Computed values

Crystal	Symmetry	System	Theory	Cell volume per atom [Å³/atom]	measured
Ag3PS4	Pmn21	+1.2% biaxial strain in the (001) plane	DFT-PBEsol	20.8	unstrained Ag3PS4 (Pmn21): volume 21.32 Å³/atom (diffraction)
WReSe4	P-6m2	at 1 GPa	PBE+D3(BJ)	19.2	-
TaHfMoC3	P3m1	-	DFT-PBEsol	11.0	-
Co3As4O6F6	I-43m	-	PBE+U	14.2	-